Calculated properties

When ZrSn3S8 in R-3m (+3.6% uniaxial strain along [0001]) is calculated with GGA-PBEsol, the a-axis length is 7.285 Å, the unit cell dimension c is 18.54 Å, the ρ_calc is 4.115 g/cm^3, the mean nearest-neighbour distance is 2.574 Å, the shortest Zr–neighbor distance in the first coordination shell is 2.596 Å and the longest center-to-vertex distance in the Zr coordination polyhedron is 2.596 Å.
We ran PET-OMat-S (machine-learned potential) on ordered CdTe0.5Se0.5 in P-4m2 (-1.2% (110) biaxial strain) and found that its volume is 33 Å³ per atom.
When SnGeSi2O8 in P1 (+0.75% [001] uniaxial strain) is calculated with GGA-PBEsol (remark: doubtful), the hole effective mass (harmonic mean over directions) is 5.127 m_0.
We ran GGA-PBE on ZnSiN2 in R3m (+1.6% (0001) biaxial strain) and found that its strain energy per atom is 5.965 meV atom⁻¹ and its average in-plane stress (σxx + σyy)/2 (tensile > 0) is 5.864 GPa.
When ordered W0.5Mo0.5N in Pmm2 (-3.6% [001] uniaxial strain) is calculated with GGA-PBEsol, the theoretical VBM–CBM gap is 0.0 eV.
When PtCuAl4 intermetallic in Cmmm (at 9 GPa) is calculated with GGA-PBEsol, the volume is 16 Å³ per atom.
When Zr4Pt3NiGe4 in R3m is calculated with SCAN, the volume is 19 Å³ per atom.
When Nb2VRe in P2/m is calculated with GGA-PBEsol, the theoretical VBM–CBM gap is 0.0 eV.
When MgScSe2I in I-4m2 (at 6 GPa) is calculated with HSE03, the theoretical direct band gap is 2.485 eV.
We ran PBE+D3(BJ) on Sn5S7Se3 in P3m1 and found that its formation energy is -0.5 eV/atom.
We ran PBE+D3(BJ) on AlB3N4 in Imm2 and found that its theoretical VBM–CBM gap is 2.3 eV.
When MoSTe in P3m1 (-1% (0001) biaxial strain) is calculated with PBE+D3(BJ), the a-axis length is 3.287 Å, the unit cell dimension c is 25.84 Å, the ρ_calc is 7.024 g/cm^3, the mean nearest-neighbour distance is 2.533 Å, the shortest S–neighbor distance in the first coordination shell is 2.406 Å and the longest center-to-vertex distance in the S coordination polyhedron is 2.430 Å.
Measurements on unstrained Ba2MnMoO6 (cubic rock-salt-ordered double perovskite, Fm-3m) find an ordered moment of 4.04 μB (powder, for Mn, neutron diffraction). When barium manganese molybdenum oxide (Ba2MnMoO6) in Fm-3m (+4.5% (001) biaxial strain) is calculated with GGA-PBEsol, the highest spin moment of any atom is 3.900 μ_B and the average in-plane stress (σxx + σyy)/2 (tensile > 0) is 5.848 GPa.
When In4PAsSb2 in R3m is calculated with GGA-PBE, the volume is 33 Å³ per atom.
We ran GGA-PBE on scandium aluminum nitride (Sc2AlN3) in P-3m1 (+1.2% [0001] uniaxial strain) and found that its volume is 11 Å³ per atom.
We ran DFT-LDA on barium manganese vanadium oxide (Ba2MnVO6) in Pmm2 and found that its total magnetic moment per atom is 0.3 Bohr magnetons per atom.